Computed values

1. Rb2SnH6 (P-3m1): OFR2 atomic volume 15.4 Å^3/atom
2. ScSb2O4Cl (P4/mmm): r2SCAN atomic volume 14.7 Å^3/atom
3. InGa6As7 (I-4m2): GFN1-xTB (tight binding) atomic volume 24.2 Å^3/atom
4. β-C2H2O4, P = 1 GPa: rVV10 atomic volume 8.9 Å^3/atom; vs expt.: C2H2O4 (P21/c) at ambient pressure: volume = 9.77 Å³/atom (264 K, diffraction)